First-principles data

Measurements on unstrained Se (P3221) find a smallest direct gap of 1.95 eV (at an unstated temperature). When trigonal Se (space group P3221) (+1.6% biaxial strain in the (10-10) plane, other dimensions held) is calculated with HSE06 hybrid DFT, the calculated smallest direct gap is 1.042 eV.
When monoclinic Cl2 S3 (space group P21/c, monoclinic) is calculated with r²SCAN+D3(BJ), the calculated smallest direct gap is 2.089 eV.
Experimentally, LaCl3 (P63/m) has an optical gap of 6.53 eV (10 K, luminescence excitation spectrum). When cubic lanthanum chloride LaCl3 (space group Fm-3m, cubic) is calculated with HSE06 hybrid DFT, the calculated smallest direct gap is 4.214 eV.
We ran DFT (PBEsol) on Hf3Si3N8 (space group R-3m) and found that its calculated smallest direct gap is 1.807 eV.